Computed values

PBE+D3(BJ) predicts that CuTe2I (P21/c, monoclinic) (sheared by +6.75% between the [001] and [010] axes) (remark: doubtful: it relaxed to a cell whose proportions differ from the given one's by over 8%) has a m_h* (harmonic average over directions) of 0.464 mₑ, a strain energy of 6.578 meV/atom and a shearing stress (τ) of 1.056 GPa. revPBE predicts that C54 TiSi2 (Fddd) has a mean density of states in a window of roughly ±0.2 eV centred on E_F of 0.376 states/eV per atom. LDA gives Y2Ni2SiTe (R3m) (-2% biaxial strain in the (0001) plane) a volume per atom of 18.5 Å³ per atom. LDA gives ZrSnO4 (C2) an average electron effective mass of 0.75 mₑ. GGA-PBEsol predicts that cubic perovskite barium zirconate (+2% biaxial strain parallel to (111), zero out-of-plane strain) has a strain energy of 13.39 meV/atom and an average in-plane stress (tensile positive) of 7.015 GPa. PBE0@PBE gives a nanosheet of WSSe (ε_yy = +3%, other strain components zero, y in-plane and ⊥ shortest lattice vector) a theoretical E_g of 2.71 eV. PBE+D3(BJ) gives rhombohedral antimony triselenide a volume per atom of 26.2 Å³ per atom. In experiments on Sb2Se3 (Pnma), the volume is 26.92 Å³/atom (diffraction). MACE-MPA-0 (machine-learned potential) predicts that Ta2Ru2CN3 (C2/m, monoclinic) (remark: doubtful: it relaxed to a cell whose proportions differ from the given one's by over 8%) has a shear modulus (VRH average) of 41.19 GPa, a polycrystalline Young's modulus (Hill) of 116.9 GPa, a VRH Poisson's ratio of 0.419, a v_L (polycrystal) of 4.953 km s⁻¹, a polycrystalline transverse sound velocity of 1.851 km s⁻¹ and a Θ_D (elastic) of 284.1 K. SCAN gives Pb2RuHfO6 (I4/m) (remark: doubtful: it includes the strain energy of another functional's geometry) a heat of formation of -1.98 eV atom⁻¹. GGA-PBEsol gives EuZn2Ge2 (europium zinc germanide) (P4/nmm, tetragonal) ((110)-plane biaxial strain: +1.5%) a total magnetic moment per atom of 1.37 μB/atom. As measured, unstrained EuZn2Ge2 (I4/mmm) has a saturation moment per atom of 1.32 μB (powder, in a saturating field, 2 K, magnetization at 5.5 T). GGA-PBEsol gives intermetallic Pd3Au2InSn2 (Pmm2, orthorhombic) a volume per atom of 17.8 Å³ per atom. GGA-PBEsol gives Ca2PbSnO6 (calcium lead tin oxide) (P4/mmm, tetragonal) a density ρ of 5.997 g/cm^3, an average nearest-neighbour interatomic distance of 2.193 Å, a unit-cell edge length a of 4.108 Å, a lattice parameter c of 8.237 Å and a mean Ca-site bond distance (CN = 12) of 2.908 Å. PBE+U predicts that Eu3CoSi2Ge (C2/m) has a total magnetic moment per atom of 3.06 μB/atom. r²SCAN+rVV10 gives Ti3WSi4 (titanium tungsten silicide) (Pmmm, orthorhombic) a mean density of states in a window of roughly ±0.2 eV centred on E_F of 0.524 states/eV per atom. GGA-PBE gives AgSbS2 (Pmmm) (+0.8% biaxial strain in the (001) plane) a theoretical E_g of 0.00 eV. In the lab, unstrained AgSbS2 (phase not stated) shows a band gap of 1.72 eV. GW (G0W0 from PBE) gives wurtzite BAs (P63mc) (+1% biaxial strain in the (0001) plane) a theoretical E_g of 1.69 eV. Experiment gives unstrained BAs (cubic, F-43m) a band gap of 1.81 eV. r²SCAN predicts that Cd6MnO8 (Fm-3m) has a largest single-site spin moment (m_max) of 3.000 μB. r²SCAN gives Ga2NbSbO8 (Cm, monoclinic) a static dielectric constant of 14.4. MACE-MPA-0 (machine-learned potential) gives In2Ga2SeTe3 (Pmm2, orthorhombic) (sheared by +4.5% between the [001] and [100] axes) a strain energy of 4.781 meV/atom and a shearing stress (τ) of 1.036 GPa. GGA-PBE gives ZrRuNiSi2 (zirconium ruthenium nickel silicide) (I-4m2, tetragonal) a ρλ perpendicular to the c-axis of 15.88 10⁻¹⁶ Ω m², a c-axis resistivity–mean free path product of 8.938 10⁻¹⁶ Ω m², a VRH Poisson's ratio of 0.284, a v_L (polycrystal) of 6.634 km s⁻¹, a polycrystalline transverse sound velocity of 3.643 km s⁻¹ and a Θ_D (elastic) of 493.6 K. GGA-PBEsol gives Pd4Au3Ag2In3 (P-3m1) (at 3 GPa) a volume per atom of 16.5 Å³ per atom. GGA-PBE predicts that Ge5C3 (P-43m, cubic) ([001] axis strained uniaxially by +1%) has a strain energy of 0.710 meV/atom and a tension-positive uniaxial stress of 1.790 GPa. rVV10 gives Ni11Ge2Te4 (P4mm, tetragonal) ((001)-plane biaxial strain: +2%) a perpendicular strain ε_⊥ along the (001) normal of -2.750 %. LDA predicts that a nanosheet of BiSbSe2Te has a valence band maximum below the vacuum level of 5.76 eV.